Simulation summary

We ran HSE06@PBE on rock-salt magnesia (-0.8% biaxial strain in the (111) plane) and found that its theoretical VBM–CBM gap is 6.35 eV. Experiment gives unstrained MgO (Fm-3m) a band gap of 7.6 eV. When tetragonal Hf2SnSiO8 in No. 119 (+3% biaxial strain in the (001) plane, other dimensions held) is calculated with HSE06@PBE, the theoretical VBM–CBM gap is 4.78 eV. When wurtzite aluminium nitride (-1.6% uniaxial strain along [11-20]) is calculated with DFT (PBE), the theoretical VBM–CBM gap is 4.28 eV. When unstrained AlN (adamantine, P63mc) is measured, the band gap is 6.2 eV (300 K). When β-Li3PO4 in Pmn21 (+1.5% biaxial strain in the (100) plane, other dimensions held) is calculated with HSE06@PBE, the theoretical VBM–CBM gap is 7.50 eV. Measurements on unstrained Li3PO4 (Pnma) find an optical gap of 8.16 eV (single crystal, 293 K, optical absorption edge at K = 100 cm-1).